Simulation summary

Crystal  Space group  Theory  Calculated direct band gap [eV]  expt.
MnTi3O8  P-4m2, tetragonal  HSE06 hybrid DFT  1.86  -
ordered K0.5Na0.5H2N3O9  P1, triclinic  HSE06 hybrid DFT  5.14  -
gallium monosulfide  P-3c1, trigonal  HSE06 hybrid DFT  2.56  GaS (P63/mmc): smallest direct gap = 2.92 eV (modulated reflectance at room temperature)
Bi2ZnS4  Fd-3m  HSE06 hybrid DFT  1.98  -